Calculated properties

crystal; space group; system; theory; remark; result; lab value
orthorhombic gallium(II) oxide; No. 44; -1% uniaxial deformation along [010]; LDA; -; volume 14.9 Å³/atom; -
monoclinic Ga6P3Sb2As; No. 8; -; HSE06; -; "density 4.907 g/cm³; mean distance to the nearest neighbour 2.425 Å; lattice constant a 15.05 Å; lattice constant b 4.032 Å; lattice constant c 9.618 Å; β of the conventional cell 105.9 °"; -
monoclinic rubidium lithium platinum oxide Rb2Li2PtO4; No. 12; -; LDA; doubtful: it includes the strain energy of another functional's geometry; formation energy -1.56 eV/atom; -
trigonal Li-Sr-Pb-Bi compound Li2SrPbBi2; No. 164; -; r2SCAN+D3(BJ); -; volume 27.5 Å³/atom; -
rhombohedral Ga2Al2P3As; No. 160; -; PET-OMat-S (machine-learned potential); -; formation energy -0.48 eV/atom; -
monoclinic scandium indium yttrium nitride Sc2In2YN5; No. 12; -; HISS; -; calculated band gap 3.09 eV; -
rhombohedral stannic sulfide; No. 166; -0.8% (0001) biaxial strain; r2SCAN+D3(BJ); without LO-TO splitting; highest zone-center phonon 368 cm-1; unstrained SnS2 (P-3m1): highest zone-centre phonon = 339 cm⁻¹ (single crystal, room-temperature far-infrared reflectivity)
rhombohedral silver scandium chloride Ag3ScCl6; No. 148; -; PBEsol; -; "elastic constant C44 9.02 GPa; highest zone-centre vibration of the computed cell 283.6 cm⁻¹; Poisson's ratio (Hill average) 0.393; longitudinal speed of sound in a polycrystal 3.613 km/s; transverse speed of sound in a polycrystal 1.515 km/s; elastic Debye temperature 180.5 K"; -